Calculated properties

1. SnSi (space group F-43m): DFT-PBEsol volume 27.0 Å³ per atom
2. Ir2 Sr1 (space group Fd-3m, #227): DFT-PBEsol volume 18.6 Å³ per atom
3. B1 Ga1 P2 (space group P3m1, #156), (0001) in-plane biaxial strain of +1.2%: SCAN volume 16.2 Å³ per atom
4. 9R Li (space group R-3m): DFT (r2SCAN) volume 20.7 Å³ per atom [measured: volume = 21.06 Å³/atom (20 K, diffraction)]
5. GeSiC2 (space group P-6m2): PBE+D3(BJ) volume 14.5 Å³ per atom
6. B2PSb (space group R3m), -1.5% uniaxial strain along [0001]: PBE+D3 volume 14.6 Å³ per atom
7. Ba1 Cd2 P2 (space group P-3m1, #164): PET-OMAD-S (machine-learned potential) volume 24.8 Å³ per atom
8. Bi2 Ga2 In1 P1 (space group I-4m2, #119): DFT-PBEsol volume 29.2 Å³ per atom
9. CuAl2 (space group P-3m1): DFT-PBE volume 14.7 Å³ per atom [measured: CuAl2 (I4/mcm): volume = 14.96 Å³/atom (diffraction)]
10. B20 PtAl (space group P213): DFT-PBEsol volume 14.4 Å³ per atom
11. Ga1 In1 P2 (space group P3m1, #156), +2.4% uniaxial strain parallel to [0001]: GFN1-xTB (tight binding) volume 24.4 Å³ per atom
12. dolomite CaMgC2O6 (space group R-3), at 12 GPa: DFT-PBE volume 9.9 Å³ per atom [measured: CaMgC2O6 (R-3) at ambient pressure: volume = 10.69 Å³/atom (diffraction)]
13. C2 Ta1 Zr1 (space group P4/mmm, #123): DFT (LDA) volume 11.5 Å³ per atom
14. C15 NaAu<sub>2</sub>: DFT-PBEsol volume 19.8 Å³ per atom [measured: volume = 20.16 Å³/atom (diffraction)]
15. VWCO (space group R3m): LAK volume 10.5 Å³ per atom
16. Al5 Cu1 Mo1 W1 (space group P4/mmm, #123): DFT-PBEsol volume 14.4 Å³ per atom